Computed values

[HLE16] w-aluminium nitride, Pd substituting for Al, 1 in every 36 substituted: net spin moment of the cell = 3 μB, largest spin moment on one atom = 1.148 μB
[vdW-DF3-opt1] 1T-titanium(IV) selenide, Te substituting for Ti, 1 in every 9 substituted: density of states within about 0.4 eV of the Fermi level = 0.350 states/eV per atom
[PBEsol] VPd2Cu in P4/mmm, (110) surface, 3.8 Å film: density of states within about 0.2 eV of the Fermi level = 0.966 states/eV per atom, spin polarisation near the Fermi level = -14.88 %, largest spin moment on one atom = 1.077 μB
[PBEsol] La₆In₂NO in Fm3̄m, neutral vacant O site, 40-site supercell: density of states within about 0.4 eV of the Fermi level = 0.685 states/eV per atom
[WC] ScAsO₃ in R3m, Sn substituting for As, 1 in every 7 substituted: net spin moment of the cell = 1 μB, largest spin moment on one atom = 0.103 μB
[r²SCAN] β-TaNO in P2₁/c, Lu substituting for Ta, 6.25% Lu-doped: net spin moment of the cell = 2 μB, largest spin moment on one atom = 0.422 μB
[HSE06] Mg4Rh3Cu in I4/mmm (remark: doubtful: it includes the strain energy of another functional's geometry): formation energy = -0.6 eV/atom
[PBEsol] Sr₄RhAg₂, (110) thin film, ~13 Å thick, indexed on the ordered crystal's axes, outermost Sr replaced by Ca: calculated band gap = 0.0 eV
[PBEsol] Ta4Cr in I4/m, (100) surface, 10.8 Å film: calculated band gap = 0.0 eV
[HSE06] K2PtTe2 in C2/m: calculated widest gap near the Fermi level = 1.568 eV, calculated gap between filled and empty levels = 1.568 eV
[r²SCAN] AlB2-type scandium diboride, Mo substituting for Sc, 1 in every 18 substituted: density of states within about 0.4 eV of the Fermi level = 0.250 states/eV per atom
[r²SCAN] Sc₂GaAl₂N₅ in Imm2, neutral Al antisite on the Sc site (site 1 of 2), 50-site supercell: calculated widest gap near the Fermi level = 2.947 eV, calculated gap between filled and empty levels = 2.947 eV
[r²SCAN] BaSrGa₆In₂ in P4mm (remark: doubtful): density of states within about 0.4 eV of the Fermi level = 0.299 states/eV per atom
[HSE06] CeOsSi₃ in I4mm, neutral vacant Si site (5-fold site), 25-atom cell, chemical potentials of the pure elements (remark: doubtful: it includes the strain energy of another functional's geometry): formation energy = 2.6 eV
[PBEsol] MnCo₆P₄ in P6̄m2, Ni substituting for Co (11-fold site), 5.56% Ni-doped: density of states within about 0.4 eV of the Fermi level = 0.597 states/eV per atom, spin polarisation near the Fermi level = -29.26 %, net spin moment of the cell = 12.55 μB, largest spin moment on one atom = 3.515 μB
[HSE06] BaPdIn in C2/m (remark: doubtful: it includes the strain energy of another functional's geometry): formation energy = -0.7 eV/atom
[MGGAC] AuAg₄In, (100) thin film, ~13 Å thick, indexed on the ordered crystal's axes, outermost Ag replaced by Pd (remark: doubtful): density of states within about 0.2 eV of the Fermi level = 0.295 states/eV per atom
[rMS-RPBEl] LaGa3Al4O12 in Cm (remark: doubtful): hole mass (harmonic mean over directions) = 3.889 m_e
[r²SCAN+SOC] CaLaIrCu(110) in Amm2, thickness t = 8.6 Å: density of states within about 0.2 eV of the Fermi level = 0.526 states/eV per atom
[r²SCAN] IrGe(100) in Pnma, thickness t = 5.6 Å: mean distance to the nearest neighbour = 2.420 Å, distance between the film's outermost nuclei = 4.806 Å, shortest distance between two atoms = 2.414 Å
[HSE06] antiferrodistortive strontium titanium trioxide, Na substituting for Ti, 1 in every 8 substituted: calculated widest gap near the Fermi level = 2.577 eV, calculated gap between filled and empty levels = 0.000 eV, net spin moment of the cell = 3 μB, largest spin moment on one atom = 0.368 μB; vs lab value: undoped SrTiO3 (perovskite, I4/mcm): band gap 3.26 eV (single crystal, 3 K, optical absorption)
[rev-vdW-DF2] ordered GaTe₀.₅Se₀.₅ in P3m1, neutral vacant Ga site (site 6 of 6), 36-atom cell, chemical potentials of the pure elements: formation energy = 1.8 eV
[r²SCAN] gamma-titanium monoaluminide, Ru substituting for Ti, 1 in every 16 substituted: lattice constant a = 2.798 Å, lattice constant c = 4.053 Å, mean distance from the doped site to its 12 nearest neighbours = 2.785 Å, change in volume per atom = -1.179 %
[HSE06] MnNi₃S₄ in P4̄3m: density of states within about 0.4 eV of the Fermi level = 0.367 states/eV per atom
[HSE06] RbTl₄AgO₂S in P4/mmm: calculated band gap = 0.0 eV
[LDA] YB₆ (yttrium hexaboride) in Pm3̄m, (110) surface plane, thickness t = 8.6 Å: work function = 5.5 eV; vs lab value: YB6 (Pm-3m): work function 2.22 eV (thermionic emission)
[AM05] RbH₂OF in Pnma, Se substituting for F, 1 in every 8 substituted: calculated widest gap near the Fermi level = 3.573 eV, calculated gap between filled and empty levels = 0.252 eV
[PBEsol+SOC] chalcopyrite AISe in I4̄2d, Sc substituting for Ag, 1 in every 10 substituted (remark: doubtful): net spin moment of the cell = 0.431 μB, largest spin moment on one atom = 0.105 μB, largest orbital moment on one atom, in size = 0.001 μB
[PBEsol] Pd8AuZn2 in Immm, Cd substituting for Zn, 1 in 6: density of states within about 0.4 eV of the Fermi level = 0.958 states/eV per atom
[r²SCAN] TlInF₃(110) in C2/m, thickness t = 8.4 Å: ionization energy = 6.2 eV
[HSE06] CaRhZn₂ in Cmcm: volume = 19 Å³/atom
[PET-MAD-S 1.6 (machine-learned potential)] ordered GaAs₀.₇₅Sb₀.₂₅ in Pmm2, Sn substituting for As (site 1 of 2), 1 in every 12 substituted: substitution energy = 1.4 eV